First-principles data

Q: What does r²SCAN give for monoclinic FeAsO₄?
A: The mean atomic volume is 12.5 A^3/atom.
In the lab, FeAsO4 (P21/c) shows a volume of 12.36 Å³/atom (diffraction).